Computed values

formula  symmetry  case  theory  remark  computed VBM–CBM gap [eV]  expt.
Cs<sub>4</sub>F<sub>2</sub>ICl  #127  -  PBEsol  -  3.87  -
TiSiC<sub>2</sub>  #160  +2% uniaxial strain parallel to [0001]  PBEsol  -  1.17  -
Hf<sub>6</sub>BSnSi  #174  cell parameters taken from Ti<sub>6</sub>BSnSi  WC  -  0.00  -
Ru<sub>2</sub>NiSi<sub>6</sub>  #164  -  LDA  -  0.00  -
LuAlP<sub>2</sub>  #156  cell parameters taken from ScAlP<sub>2</sub>  PBEsol  -  1.42  -
In<sub>2</sub>AlN<sub>3</sub>  #164  P = 2 GPa  GW (G₀W₀@PBE)  -  1.67  -
Ti4HfCN4  R3m  -1.5% biaxial strain in the (0001) plane  LDA  -  0.00  -
SrScIr<sub>4</sub>  #216  (001) in-plane biaxial strain of +1.5%  PBE  -  0.00  -
LiCaMg<sub>2</sub>  #123  (001) in-plane biaxial strain of +3.6%  PBEsol  -  0.00  -
W3MoO12  I4mm  +1.6% uniaxial strain along [001], other dimensions held  PBEsol  -  0.33  -
B1 NaCl  -  cell parameters taken from AgCl  PBEsol  -  5.34  unstrained NaCl (Fm-3m): band gap = 9.0 eV (approximate, optical absorption)
Ba2Si3Ge  Imm2  +3% uniaxial strain along [010], other dimensions held  PBEsol  -  0.00  -
InGa<sub>2</sub>AlP<sub>4</sub>  #38  -  LDA  -  1.00  -
GaN  Fmm2  -  HSE06@PBE  -  1.89  GaN (wurtzite, P63mc): band gap = 3.4 eV (optical)
ScY<sub>3</sub>O<sub>6</sub>  #146  cell parameters taken from ScIn<sub>3</sub>O<sub>6</sub>  PBEsol0  -  7.15  -
t-ZrO<sub>2</sub>  -  +1.2% uniaxial strain parallel to [110]  GW (G₀W₀@PBE)  -  5.42  unstrained ZrO2 (tetragonal, P42/nmc): band gap = 5.8 eV
Zn<sub>2</sub>HfSnO<sub>6</sub>  #146  -  rSCAN  -  3.34  -
BaMgSe2  R-3m  at 4 GPa  HSE06@PBE  -  2.41  -
MgZn<sub>3</sub>S<sub>2</sub>Se<sub>2</sub>  #156  -1.5% uniaxial strain parallel to [0001]  WC  -  1.35  -
SrMgVO<sub>4</sub>  #107  -  PBE  -  0.00  -
GeSnO<sub>3</sub>  #38  -  GW (G₀W₀@PBE)  -  2.12  -
BaZrS<sub>3</sub>  #194  -  HSE06+D3(BJ)  -  0.68  BaZrS3 (Pnma): band gap = 1.94 eV (powder)
Sb<sub>2</sub>S<sub>3</sub>  -  atomically thin sheet, +4.8% uniaxial strain along the shortest lattice vector, other dimensions fixed  PBE  -  0.36  -
BiSb<sub>3</sub>Se<sub>2</sub>Te<sub>4</sub>  #8  +1.6% biaxial strain parallel to (001), zero out-of-plane strain  HSE06@PBE  doubtful: the step to a band edge, which was taken from another method's bands, may not hold here  0.17  -